When MgSi(010) [P-1, No. 2] (17.3 Å thick film) is calculated with r2SCAN, the work function is 3.06 eV.
Measurements on ZrN (Fm-3m) find a work function of 3.9 eV. When a (10-10) slab of ZrN (zirconium nitride) [P6_3/mmc, No. 194] (5.5 Å thick film) is calculated with PBE, the work function is 2.74 eV.
When a sheet of W2Mo2Te7Se is calculated with PBE (remark: doubtful), the work function is 4.51 eV.
When MoHfN2(11-20) [P-6m2, No. 187] (8.9 Å thick film) is calculated with r2SCAN, the work function is 3.94 eV.
We ran r2SCAN on the (100) surface of TiNbO4 [I-4m2] (3.9 Å film) and found that its work function is 3.91 eV.
We ran PBEsol+D3 on the (110) surface of K2Zn6O7 [P42/mnm] (7.7 Å film) and found that its work function is 3.08 eV.
We ran rVV10 on a two-dimensional structure of CuSnO2 [P4mm, No. 99] (1L nanosheet) (remark: doubtful: the k-mesh, or the interpolation on it, may be too coarse) and found that its work function is 5.11 eV.
When AgSe(110) [F-43m, No. 216] (19.0 Å thick film) is calculated with PBE, the work function is 5.76 eV.
We ran PBE on a (100) slab of MoWSi4 (~8 Å thick ({001} of the parent tetragonal lattice)) and found that its work function is 4.47 eV.
We ran r2SCAN on ZrHf3N4(100) [Imm2, No. 44] (4.7 Å thick film) and found that its work function is 3.90 eV.
When Mo5W2(100) [C2/m, No. 12] (4.7 Å thick film) is calculated with LDA, the work function is 3.91 eV.
We ran r2SCAN+rVV10 on η-Ni3Ti(0001) [P6_3/mmc, No. 194] (10.4 Å thick film) and found that its work function is 5.20 eV.
We ran PW91 on L12 Cu3Pd(111) [Pm-3m, No. 221] (4.3 Å thick film) and found that its work function is 4.94 eV.
We ran r2SCAN on the (010) surface of AlBNP [Cm] (4.6 Å film) and found that its work function is 4.35 eV.
We ran PBE on the (111) surface of Fe3Si [Pm-3m] (4.1 Å film) and found that its work function is 4.79 eV.
We ran LDA on As_Ge in a sheet of Al2GeI2 (substituted fraction x = 1/7) and found that its work function is 4.74 eV.
As measured, NiAl (Pm-3m) has a work function of 4.8 eV (single crystal, (110) face). We ran PBE on the (10-10) surface of NiAl [R-3m] (5.5 Å film) and found that its work function is 4.14 eV.
When SnGe(0001) [P-6m2, No. 187] (H-capped slab of thickness 7.2 Å) is calculated with PBEsol, the work function is 4.52 eV.
We ran PBE on the (010) surface of PtNiSi2 [Pmc21] (17.6 Å film) and found that its work function is 4.70 eV.
We ran r2SCAN on SnWTe4(110) [Imma, No. 74] (11.1 Å thick film) (remark: doubtful: the cells may differ in a second way, such as a distortion that only some of them made, so their differences needn't come from the stated change) and found that its work function is 4.70 eV.
We ran PBEsol on TaTiSi2(11-20) [P-6m2, No. 187] (4.4 Å thick film) and found that its work function is 3.59 eV.
Measurements on Au (fcc, Fm-3m) find a work function of 5.47 eV (single crystal, (001) face). When bcc gold(001) (14.9 Å thick film) is calculated with PBE, the work function is 4.89 eV.
We ran PBE on ZrHfCN(11-20) [P3m1, No. 156] (6.4 Å thick film) and found that its work function is 3.51 eV.
When a two-dimensional structure of GeSb2Te4 (GST124) [R3m, No. 160] (2-layer stack) is calculated with rev-vdW-DF2 (remark: doubtful), the work function is 5.29 eV.